{"formula": "KTlO2", "sg": "R-3m", "xc": "r2SCAN", "E_f [eV atom⁻¹]": -1.2}
{"formula": "L12 ScAl3", "sg": "Pm-3m", "xc": "r2SCAN", "E_f [eV atom⁻¹]": -0.5, "experiment": "formation enthalpy = -174 kJ/mol (L12 ordered cubic, 300 K)"}
{"formula": "tetragonal thallium cadmium tin selenide (Tl2CdSnSe4)", "sg": "I-42m", "xc": "r²SCAN+rVV10", "E_f [eV atom⁻¹]": -0.6}
{"formula": "Fe2VAl", "sg": "Fm-3m", "xc": "r2SCAN", "E_f [eV atom⁻¹]": -0.3}
{"formula": "tetragonal YOI", "sg": "P4/nmm", "xc": "r²SCAN+D4", "E_f [eV atom⁻¹]": -3.0}
{"formula": "monoclinic KSbS2", "sg": "C2/c", "xc": "r²SCAN+rVV10", "E_f [eV atom⁻¹]": -0.9}
{"formula": "trigonal Rb2GeF6", "xc": "r²SCAN+rVV10", "E_f [eV atom⁻¹]": -3.1}
{"formula": "tetragonal sodium zinc phosphide (NaZnP)", "sg": "P4/nmm", "xc": "r2SCAN", "E_f [eV atom⁻¹]": -0.5}
{"formula": "trigonal yttrium copper selenide (YCuSe2)", "sg": "P3m1", "xc": "r2SCAN", "E_f [eV atom⁻¹]": -1.4}
{"formula": "cubic LuNi2Al intermetallic", "sg": "Fm-3m", "xc": "PBEsol", "E_f [eV atom⁻¹]": -0.5}
{"formula": "TmPt2Si2", "sg": "I4/mmm", "xc": "r2SCAN", "E_f [eV atom⁻¹]": -1.1}
{"formula": "L21 Ru2NbAl", "xc": "r2SCAN", "E_f [eV atom⁻¹]": -0.7}
{"formula": "rhombohedral rubidium cerium telluride (RbCeTe2)", "sg": "R-3m", "xc": "r2SCAN", "E_f [eV atom⁻¹]": -1.7}
{"formula": "rhombohedral Hf2CN", "sg": "R-3m", "xc": "r2SCAN", "E_f [eV atom⁻¹]": -1.6}
{"formula": "cubic potassium bismuth fluoride (K3BiF6)", "sg": "Fm-3m", "xc": "r2SCAN", "E_f [eV atom⁻¹]": -2.7}
{"formula": "Cs2KYCl6", "sg": "Fm-3m", "xc": "r²SCAN+rVV10", "E_f [eV atom⁻¹]": -2.5}